## BaCaPtSr2 in P4/mmm
r²SCAN results
ΔHf: -0.44 eV atom⁻¹

## HfO6Sn2 in P-31m, +2.4% uniaxial strain along [0001]
rev-vdW-DF2 results
average volume per atom: 12.4 Å^3/atom

## Ga2SSeTe in Cc
WC results
CBM effective mass: 0.54 mₑ

## MgPbSeTe in R3m
LDA results
calculated minimum direct band gap: 0.837 eV

## Cd4HgTe5 in R3m
MS-B86bl results
CBM effective mass: 0.03 mₑ

## Na2ScInI6 in R3
B3PW91 results
calculated electronic band gap: 3.03 eV

## 3C-AlN
DD-r²SCANH results
calculated minimum direct band gap: 6.479 eV
lab value: AlN (F-43m): smallest direct gap 5.93 eV (film, spectroscopic ellipsometry)

## AgHg2InS2Se2 in Cm
r²SCAN results
average volume per atom: 27.0 Å^3/atom

## Ga2Al3P3As2 in R3m, +1% biaxial strain in the (0001) plane, other dimensions held
r²SCAN+rVV10 results
E_strain: 2.763 meV atom⁻¹
average of the two in-plane principal stresses (tension taken as positive): 2.040 GPa

## AuClCs2 in Cmcm
PBEsol results
ΔHf: -1.11 eV atom⁻¹

## Ga2Se3 in I41md, +2.4% biaxial strain in the (001) plane
SOGGA results
average volume per atom: 28.1 Å^3/atom
lab value: unstrained Ga2Se3 (Cc): volume 24.56 Å³/atom (diffraction)

## Hf2Ti2CN3 in Pmmm
r²SCAN results
bulk modulus B: 278 GPa

## AgAlSe2 in P42/m
evGW@r²SCAN results
calculated electronic band gap: 4.43 eV
lab value: AgAlSe2 (I-42d): band gap 2.7 eV (powder, diffuse reflectance)

## Al3AsN2 in P3m1
rev-vdW-DF2 results
average volume per atom: 13.9 Å^3/atom

## NiZn8 in I4/mmm
r²SCAN results
average volume per atom: 13.3 Å^3/atom

## Al2GaIn2Sb5 in I-4m2
PBEsol results
calculated electronic band gap: 0.28 eV

## Al2Ru3W in P4/mmm, -2% biaxial strain in the (100) plane
r²SCAN results
remark: without LO-TO splitting
maximum zone-center phonon frequency (no LO-TO splitting): 394 cm-1

## HNaSi in P21/m
PBEsol results
average volume per atom: 16.4 Å^3/atom

## S2SeTe2Zn5 in R3m, +0.5% uniaxial strain along [1-100]
Stillinger-Weber (force field) results
remark: without LO-TO splitting
maximum zone-center phonon frequency (no LO-TO splitting): 440 cm-1

## Au5Cr2Pt in I4/mmm
rVV10 results
average DOS within approximately ±0.2 eV of the Fermi level: 0.536 states/eV per atom
spin polarisation of the electronic states near the Fermi level: 59.76 %
largest local magnetic moment (spin contribution): 3.716 μB

## GaMn6Si3Sn2 in Cmmm, at 4 GPa
MACE-MPA-0 (machine-learned potential) results
remark: doubtful: it relaxed to a cell whose proportions differ from the given one's by over 8%
average volume per atom: 13.3 Å^3/atom

## RbCdYBrCl5 in P1
PBEsol results
average volume per atom: 32.8 Å^3/atom

## AlCuIrPd in F-43m
PBEsol+DMFT results
calculated electronic band gap: 0.00 eV

## Ba2TaSnO6 in P4/mmm
LDA results
average DOS within approximately ±0.2 eV of the Fermi level: 0.103 states/eV per atom

## beta-Cu3Ti, -1.5% uniaxial strain along [100], other dimensions held
PBEsol results
remark: without LO-TO splitting
maximum zone-center phonon frequency (no LO-TO splitting): 288 cm-1

## Mg7ZnSn4 in P-43m
SCAN results
ΔHf: -0.17 eV atom⁻¹

## Cu4ErIn in F-43m, on the lattice of ErAuCu4
HSE06 results
average DOS within approximately ±0.2 eV of the Fermi level: 1.256 states/eV per atom
spin polarisation of the electronic states near the Fermi level: -95.59 %
largest local magnetic moment (spin contribution): 2.872 μB

## CsCaP in P4/nmm, at 2 GPa
r²SCAN results
lowest optical phonon frequency at Γ (imaginary shown as negative): 56.24 cm-1
average ε∞: 5.366
static refractive index n(0) averaged over directions: 2.317
Δn (ne − no): -0.001

## Cu3Au-type Cu3Pd, at 4.5 GPa
HSE06 results
calculated electronic band gap: 0.00 eV
lab value: Cu3Pd (Fm-3m) at ambient pressure: band gap 0 eV (a metal, no gap)

## HfMoPtS6 in P3m1
BEEF-vdW results
average volume per atom: 21.8 Å^3/atom

## TiN in R3m
HSEsol results
calculated electronic band gap: 0.00 eV
lab value: TiN (phase not stated): band gap 0 eV (metallic, no gap)

## TiZnZr in I4mm
PBEsol results
bulk modulus B: 112 GPa